DFT results

Task: estimate the PW91 result for the (0001) surface of alpha-Ga2O3 [R-3c] (4.5 Å film).
Answer: calculated E$_{gap}$ 2.3 eV
In the lab, bulk Ga2O3 (α, corundum, R-3c) shows a band gap of 5.1 eV.

Task: estimate the HSE06@PBE result for a (010)-oriented surface of monoclinic Ge$_2$N$_2$O [Cc, no. 9] (d$_{slab}$ = 8.1 Å).
Answer: calculated E$_{gap}$ 3.1 eV

Q: What does HSE06@PBE give for CdMg3Zn2O6 [P1]?
A: The calculated E$_{gap}$ is 3.3 eV.

Q: What does LAK give for monoclinic InAlO$_3$ [Cm, no. 8]?
A: The calculated E$_{gap}$ is 2.7 eV.

Task: estimate the LDA result for a (11$\bar{2}$0)-oriented surface of rhombohedral YAlN$_2$ [R$\bar{3}$m, no. 166] (d$_{slab}$ = 9.6 Å).
Answer: calculated E$_{gap}$ 1.3 eV

Q: What does HSE06@PBE give for a (010)-oriented surface of orthorhombic Si$_3$Ge$_2$Sn [Imm2, no. 44] (hydrogen-terminated film, 4.0 Å thick)?
A: The calculated E$_{gap}$ is 2.2 eV.

Task: estimate the HSE06@PBE result for a (110)-oriented surface of chalcopyrite MgSiN$_2$ [I$\bar{4}$2d, no. 122] (d$_{slab}$ = 9.8 Å).
Answer: calculated E$_{gap}$ 3.9 eV
In the lab, bulk MgSiN2 (wurtzite-type superstructure, orthorhombic, Pna21) shows a band gap of 5.6 eV (powder, X-ray absorption and emission spectroscopy).

Q: What does PBE give for a (11$\bar{2}$0)-oriented surface of trigonal Nb$_2$CN [P3m1, no. 156] (d$_{slab}$ = 6.5 Å)?
A: The calculated E$_{gap}$ is 0.0 eV.

Q: What does PBEsol give for orthorhombic MgCdHgTe$_3$ [Imm2, no. 44]?
A: The calculated E$_{gap}$ is 0.6 eV.

Task: estimate the HSE06@PBE result for a (100)-oriented surface of orthorhombic SnGeSi$_4$ [Imm2, no. 44] (hydrogen-terminated film, 8.1 Å thick).
Answer: calculated E$_{gap}$ 1.6 eV

Q: What does HSE06 give for trigonal ordered Sc$_{0.75}$Ga$_{0.5}$Al$_{0.75}$BN$_3$ [P3, no. 143]?
A: The calculated E$_{gap}$ is 3.1 eV.

Q: What does PBE+D3(BJ) give for a sheet of 1T-HfS2 [P-3m1] (1 layer)?
A: The calculated E$_{gap}$ is 1.2 eV.
When bulk HfS2 (1T octahedral layered, P-3m1) is measured, the band gap is 1.96 eV.

Q: What does PBEsol give for the (110) surface of BN [F-43m] (10.2 Å film)?
A: The calculated E$_{gap}$ is 2.4 eV.
Measurements on bulk BN (zincblende, F-43m) find a band gap of 6.4 eV (300 K, indirect).

Q: What does PBE give for a (11$\bar{2}$0)-oriented surface of rhombohedral ordered Sn$_{0.8}$Ge$_{0.2}$Se$_{0.2}$Te$_{0.8}$ [R3m, no. 160] (d$_{slab}$ = 6.6 Å)?
A: The calculated E$_{gap}$ is 0.5 eV.

Task: estimate the HSE06@PBE result for a (100)-oriented surface of tetragonal YZnAsO [P4/nmm, no. 129] (d$_{slab}$ = 4.0 Å).
Answer: calculated E$_{gap}$ 1.7 eV
Measurements on bulk YZnAsO (P4/nmm) find a band gap of 1.9 eV (optical).

Q: What does r2SCAN give for the (110) surface of AlN [F-43m] (9.3 Å film)?
A: The calculated E$_{gap}$ is 3.1 eV.
In the lab, bulk AlN (zincblende, F-43m) shows a band gap of 5.34 eV.